DFT results

formula, symmetry, system, functional, remark, result, experiment
Ge3Si3C2, #25, [001] axis strained uniaxially by -1.2%, DFT-r2SCAN, -, longest Si–X distance (X = first-shell neighbor) 2.312 Å; average lateral strain 0.336 %, -
Pb3Zn5S6Te2, #156, -, DFT-PBEsol, -, cell volume per atom 26 Å3/atom, -
ScIn2S4, #74, -, TM, doubtful: it includes the strain energy of another functional's geometry, ΔHf -1.1 eV/atom, -
NiRu, #221, -, WC, -, D(E) averaged from about 0.2 eV below to about 0.2 eV above EF 1.159 states/eV per atom; mean Fermi speed 4.200 10⁵ m/s, -
Ag2TiN2, #164, -, r2SCAN+SOC, -, cell volume per atom 12 Å3/atom, -
CaCuSbTe3, #11, -, DFT-PBEsol, -, ΔHf -0.5 eV/atom, -
HfTaO4, #129, at a pressure of 10 GPa, DFT-PBEsol, "doubtful: the average over energy may be far from the value at the Fermi level itself, and can even change the other way", D(E) averaged from about 0.4 eV below to about 0.4 eV above EF 0.633 states/eV per atom, -
Mg2GeO4, C2/m, -, CAM-B3LYP, -, calculated lowest direct band-gap energy E_dir 8.389 eV; median optical transition energy 16.32 eV, "Mg2GeO4 (spinel, Fd-3m): optical gap = 5.1 eV (film, spectroscopic ellipsometry)"
Cd2Al2SiGeO8F2, #5, [010] axis strained uniaxially by -2.4%, WC, -, calculated lowest direct band-gap energy E_dir 2.622 eV, -
In4Te2SeS, #160, -, B3PW91, -, calculated lowest direct band-gap energy E_dir 1.218 eV, -
CaMgSb2, #139, -, DFT-PBEsol, -, elastic stiffness c44 25.40 GPa; νH 0.209; polycrystalline longitudinal elastic wave velocity vl 4.064 km s⁻¹; aggregate shear-wave velocity VS 2.464 km s⁻¹; elastic Debye temperature θD 271.3 K, -
Ir3Si4, #166, -, MACE-MPA-0 (machine-learned potential), -, bulk modulus B 200 GPa, -
LiBi2NbSe6, C2/m, -, DFT-PBEsol, -, calculated VBM–CBM gap 0.2 eV, -
rock-salt titanium carbide, #225, [110] axis strained uniaxially by -1%, PET-OMAD-S (machine-learned potential), -, cell volume per atom 10 Å3/atom, unstrained TiC (Fm-3m): volume = 10.13 Å³/atom (diffraction)
MgMnSn2O6, R3, -, DFT-HSE06, -, calculated VBM–CBM gap 2.4 eV, -
CaTaNbCo3, I4/mmm, -, DFT-PBEsol, without LO-TO splitting, maximum zone-center phonon frequency (no LO-TO splitting) 244 cm^-1, -
Y3Cd4Al2, #12, -, DFT-r2SCAN, -, cell volume per atom 23 Å3/atom, -
PtAg3, #221, -, DFT-PBEsol, -, polycrystalline longitudinal elastic wave velocity vl 3.974 km s⁻¹; aggregate shear-wave velocity VS 1.800 km s⁻¹; elastic Debye temperature θD 239.2 K, -
NbSe2Cl2, -, "freestanding sheet, uniaxial strain εyy = -2%, y in-plane and ⊥ shortest lattice vector", DFT-HSE06, -, calculated VBM–CBM gap 2.2 eV, -
SiGeO4, #82, -, DFT-PBEsol, -, median optical transition energy 10.89 eV, -
ZrScNi7, #8, -, DFT-PBEsol, -, cell volume per atom 12 Å3/atom, -
SrPb2Te3, P-3m1, on the lattice of SrSn2Te3, OFR2, -, hole effective mass (harmonic mean over directions) 0.222 m_e, -
BiNO2F6, #65, -, r2SCAN+D3(BJ), doubtful, hole effective mass (harmonic mean over directions) 3.856 m_e, -
Hf2MnTe4, #12, -, SevenNet-l3i5 (machine-learned potential), without LO-TO splitting, maximum zone-center phonon frequency (no LO-TO splitting) 167 cm^-1, -
Cd2Al2Se3Te2, #164, -, DFT (LDA), -, calculated lowest direct band-gap energy E_dir 0.852 eV, -
Li2SrGeS3Se, #8, -, DFT-PBEsol, -, cell volume per atom 21 Å3/atom, -
CuNbS3, R-3, -, r2SCAN0, -, calculated VBM–CBM gap 1.6 eV, -
Ti2MnRu3, #123, fixed V2MnRu3 cell, WC, -, magnetic moment 0.5 μB/atom, -
Cd2ZnSe2Te, I-4m2, -, DFT-PBEsol, -, calculated lowest direct band-gap energy E_dir 0.475 eV, -
Y2WMoGe2C, Cm, -3% uniaxial strain along [001], DFT-r2SCAN, "doubtful: the average over energy may be far from the value at the Fermi level itself, and can even change the other way", D(E) averaged from about 0.2 eV below to about 0.2 eV above EF 0.258 states/eV per atom, -
Hf3TiSe8, #166, at a pressure of 6 GPa, rev-vdW-DF2, -, D(E) averaged from about 0.4 eV below to about 0.4 eV above EF 0.214 states/eV per atom, -
Ag4Cd2SiGeS8, #6, (001)-plane biaxial strain: +1%, DFT-HSE06, -, unit-cell parameter a 6.700 Å; unit-cell parameter b 7.843 Å; c 7.024 Å; D_calc 4.560 g/cc; ⟨dNN⟩ 2.317 Å; minimum first-shell distance around Si 2.127 Å, -